DFT results

| crystal | space group | system | functional | remark | calculated band gap [eV] | experimental value |
|---|---|---|---|---|---|---|
| InNiGe | F-43m | (110) surface, 6.3 Å film | PBEsol | - | 0.00 | - |
| orthorhombic lithium gadolinium oxide (LiGdO₂) | #62 | (100) facet, 11.3 Å thick film | HSEsol | - | 4.66 | - |
| tetragonal intermetallic MgZrSn (001) surface | #129 | 7.8 Å thick film | HSE12 | - | 0.00 | - |
| orthorhombic silver gallium sulfide (AgGaS₂) | #33 | - | LAK | - | 2.09 | AgGaS2 (Pna21): band gap = 2.7 eV (nanostructure, 295 K, optical absorption) |
| monoclinic intermetallic FeCo₂ (001) surface | #12 | 4.0 Å thick film | HSE06 | - | 0.00 | - |
| monoclinic tin telluride (Sn₅Te₆) | #12 | (110) facet, 18.6 Å thick film | HSE06 | - | 0.00 | - |
| Mg3Pd | - | (11-20) film, about 12 Å thick, with Cd for the outermost Mg | HSE06 | - | 0.00 | - |
| monoclinic manganese tin sulfide (MnSnS₄) | #10 | 2D sheet, 3L | PBEsol+DMFT | - | 0.00 | - |
| monoclinic HfZrSSe₃ | #8 | - | mBEEF | - | 0.93 | - |
| ScHfAu4 | - | (010) film, about 9 Å thick ({100} on the underlying tetragonal axes), with Hg for the outermost Au | HSE06 | - | 0.00 | - |
| intermetallic SrPd₅Bi₂ | - | (001)-oriented film, ~12 Å thick, indexed on the ordered crystal's axes, outermost Bi replaced by Sb | PBEsol | - | 0.00 | - |
| monoclinic zirconium titanium nitride (ZrTiN) | #12 | - | r2SCAN | - | 0.00 | - |
| W4C3 | R-3m | - | HSE06 | - | 0.00 | - |
| orthorhombic yttrium copper sulfide (YCuS₂) | #19 | - | LDA | - | 1.07 | - |
| orthorhombic intermetallic Pd₂Ni (010) surface | #71 | 9.2 Å thick film | HISS | - | 0.00 | - |
| niobium vanadium carbide (Nb₂VC₂) | - | (001)-oriented film, ~11 Å thick, indexed on the ordered crystal's axes, outermost V replaced by W | HSE06 | - | 0.00 | - |
| triclinic SrAgAuSiTe₃Se | #1 | - | HSE06 | - | 1.22 | - |
| orthorhombic scandium iridium ruthenium arsenide (ScIrRuAs₂) | #22 | - | rSCAN | - | 0.00 | - |
| Cu2Ag3 | C2/m | - | vdW-DF-C09 | - | 0.00 | - |
| trigonal intermetallic Ir₂Rh (0001) surface | #164 | 13.2 Å thick film | HISS | - | 0.00 | - |
| trigonal Ca₂H₃Br | #164 | - | MGGAC | - | 2.69 | - |
| rhombohedral Pb₄SnS₄Te (11-20) surface | #160 | 6.3 Å thick film | HSE03 | doubtful: the cells may differ in a second way, such as a distortion that only some of them made, so their differences needn't come from the stated change | 0.90 | - |
| orthorhombic platinum nickel germanide (Pt₅NiGe₄) | #38 | - | HSE06 | - | 0.00 | - |
| H₄NF-III | - | - | r2SCAN | - | 7.48 | - |